Computed values

Within DFT (r2SCAN), MnP-type PdSi (space group Pnma) (-2.4% axial strain in the [001] direction) is found to have a volume per atom of 14.7 Å^3/atom. In experiments on unstrained PdSi (Pnma), the volume is 14.65 Å³/atom (diffraction).
tetragonal NiCoZrSi2 (space group I-4m2) (+2% axial strain in the [001] direction) was studied in hybrid DFT (HSE06), where its calculated band gap equals 0.00 eV.
tetragonal HfGeS (space group P4/nmm) was studied in DFT (r2SCAN), where its phonon-limited basal-plane resistivity at 300 K equals 13.73 uOhm cm, its phonon contribution to the c-axis resistivity at 300 K equals 144.9 uOhm cm, its electron-phonon coupling constant λ equals 0.164 and its electron mean free path (EMFP) at 300 K equals 17.55 nm.
Within DFT (r2SCAN), MoCuAl (space group Imma) is found to have a volume per atom of 13.5 Å^3/atom.
monoclinic Cu6Pt3NiCo2 (space group C2/m) was studied in r2SCAN+rVV10 (remark: doubtful: it includes the strain energy of another functional's geometry), where its formation energy from the elements equals 0.02 eV per atom.
Within r2SCAN+SOC, cubic GaAuYMg (space group F-43m) (+2% [110] uniaxial strain, lateral dimensions fixed) is found to have an average Fermi velocity of 8.566 10⁵ m/s, an elastic strain energy of 3.034 meV atom⁻¹ and an axial stress under uniaxial loading (tensile positive) of 2.335 GPa.
orthorhombic CdHgMgS3 (space group Imm2) was studied in PET-OMAD-S (machine-learned potential), where its wavenumber of the lowest-lying optical phonon at the Brillouin zone centre (negative if imaginary) equals 33.17 cm-1.
tetragonal PdLaGe2Si (space group I4mm) was studied in DFT-LDA, where its volume per atom equals 18.7 Å^3/atom.
triclinic Sn2LiCl5 (space group P1) was studied in DFT (PBEsol), where its Voigt–Reuss–Hill shear modulus equals 6.62 GPa, its modulus of elasticity (Hill average) equals 16.72 GPa, its Poisson's ratio (Hill) equals 0.263, its longitudinal sound velocity vl (polycrystalline) equals 2.515 km s⁻¹ and its polycrystalline transverse sound velocity equals 1.427 km s⁻¹.
HfGa5 (space group Cmmm) (on the lattice of HfAl5) was studied in DFT (r2SCAN), where its nearest-neighbor distance averaged over all atoms equals 2.813 Å and its average distance from the Ga site to its 12 nearest neighbors equals 2.870 Å.
Within OFR2, trigonal AlGa3P2Sb2 (space group P3m1) is found to have a near-Fermi-level density of states (DOS, window half-width ≈ 0.2 eV) of 0.027 states/eV per atom.
orthorhombic Bi2BaO4 (space group Cmcm) was studied in DFT (r2SCAN) (remark: without LO-TO splitting), where its top zone-centre optical mode equals 515 cm-1.
tetragonal Zn2MnBa2As2O2 (space group I4/mmm) ((001) plane strained biaxially by +0.5%) was studied in PET-OMat-S (machine-learned potential), where its elastic strain energy equals 0.435 meV atom⁻¹ and its average in-plane stress (tensile positive) equals 0.685 GPa.
Within DFT (PBEsol), orthorhombic ZnPSe (space group Pmn21) is found to have a near-Fermi-level density of states (DOS, window half-width ≈ 0.2 eV) of 0.356 states/eV per atom, a Voigt–Reuss–Hill shear modulus of 26.81 GPa, a modulus of elasticity (Hill average) of 71.11 GPa, a ħω_p (directional average) of 4.886 eV, a bulk resistivity × MFP, directional mean of 15.09 10⁻¹⁶ Ω m² and a Poisson's ratio (Hill) of 0.326.
trigonal Au2Cu2Mo (space group P-3m1) was studied in hybrid DFT (HSE06), where its formation energy from the elements equals 0.20 eV per atom.
trigonal Ca2BaBr6 (space group P-31m) was studied in DD-RSH-CAM, where its calculated smallest valence-to-conduction band gap at the same k-point equals 7.629 eV.
monoclinic Al2SrO4 (space group P21/m) was studied in hybrid DFT (HSE06), where its calculated smallest valence-to-conduction band gap at the same k-point equals 6.524 eV. In experiments on Al2SrO4 (P21), the band gap is 6.5 eV.
BaRh6Si4 (space group P-6m2) was studied in PET-MAD-S 1.6 (machine-learned potential), where its C44 equals 93.16 GPa, its Poisson's ratio (Hill) equals 0.308, its longitudinal sound velocity vl (polycrystalline) equals 5.639 km s⁻¹, its polycrystalline transverse sound velocity equals 2.971 km s⁻¹ and its elastic-constant Debye temperature TD equals 400.5 K.
Within DFT (r2SCAN), trigonal PdV2CaO8 (space group P-3) (in the unit cell of BaV2PdO8) is found to have a wavenumber of the lowest-lying optical phonon at the Brillouin zone centre (negative if imaginary) of -116.6 cm-1, a mean electronic dielectric constant ε∞ of 5.301, a directionally averaged long-wavelength refractive index of 2.302 and a Δn (ne − no) of -0.240.
Heusler InCu2Sc was studied in DFT (r2SCAN), where its near-Fermi-level density of states (DOS, window half-width ≈ 0.2 eV) equals 0.350 states/eV per atom and its average Fermi velocity equals 6.241 10⁵ m/s.
trigonal Al3NP2 (space group P3m1) (under 10 GPa) was studied in DFT (r2SCAN), where its wavenumber of the lowest-lying optical phonon at the Brillouin zone centre (negative if imaginary) equals 83.93 cm-1.
Within DFT (r2SCAN), trigonal PtHfSe3Te (space group P3m1) (remark: doubtful: it includes the strain energy of another functional's geometry) is found to have a formation energy from the elements of -0.98 eV per atom.
Within DFT (r2SCAN), tetragonal Mg2Na2SbP (space group P4mm) (m/n superlattice, m = 1, n = 1) is found to have an effective mass of electrons of 0.29 mₑ.
tetragonal AgBSe2 (space group I-42d) was studied in r2SCAN+D3(BJ) (remark: doubtful: it includes the strain energy of another functional's geometry), where its formation energy from the elements equals -0.13 eV per atom.